Simulation summary

Pd5InGe (P4/mmm)
functional: optB88-vdW
density of electronic states g(E) within roughly 0.2 eV on either side of the Fermi level: 0.312 states/eV per atom

monoclinic ordered Ga0.25Al0.75N (C2/m), -2% biaxial strain in the (001) plane
functional: PBEsol+D3
calculated band-gap energy: 3.1 eV
experiment: Ga0.25Al0.75N (alloy, wurtzite, P63mc): band gap 5.25 eV (film, 300 K, deep-UV photoluminescence)

trigonal CdSe2Te2Zn3 (P3m1)
functional: PET-MAD-S 1.6 (machine-learned potential)
enthalpy of formation: -0.7 eV/atom

monoclinic Al2In2N3Sb (Pm), +3% biaxial strain in the (100) plane
functional: GGA-PBEsol
lowest q = 0 optical phonon frequency ν_opt (minus sign if imaginary): 63.23 1/cm

cubic Ag3Al (Pm-3m), on the lattice of Ag3In
functional: GGA-PBEsol
e-ph coupling constant: 0.508
electronic mean free path ℓ at 300 K: 10.59 nm

tetragonal Co2PdPt (P4/mmm)
functional: optB86b-vdW
density of electronic states g(E) within roughly 0.4 eV on either side of the Fermi level: 1.232 states/eV per atom
spin polarisation of the electronic states near the Fermi level: -64.00 %
largest local magnetic moment (spin contribution): 1.846 Bohr magnetons

hexagonal MoReSi (P-62m)
functional: PET-OMAD-S (machine-learned potential)
C44: 91.43 GPa
Poisson's ratio (Hill): 0.363
longitudinal sound velocity vl (polycrystalline): 5.505 km s⁻¹
transverse sound velocity vt of the polycrystalline aggregate: 2.551 km s⁻¹
θD from elastic constants: 355.4 K

monoclinic LaLuO8Ta2 (C2)
functional: r²SCAN+D3(BJ)
calculated direct band gap: 4.753 eV

orthorhombic PbSbY2Zr2 (Imma)
functional: GGA-PBEsol
remark: doubtful
alloy formation enthalpy from the P4/nmm parent compounds YZrPb and YZrSb: -1.007 meV/atom

tetragonal Al3CuLa (I4mm)
functional: SOGGA
enthalpy of formation: -0.5 eV/atom

triclinic BrCl5GaGeRb (P1)
functional: LDA
electron effective mass: 0.81 m0

YCuSn (P63mc)
functional: MS2
density of electronic states g(E) within roughly 0.2 eV on either side of the Fermi level: 0.158 states/eV per atom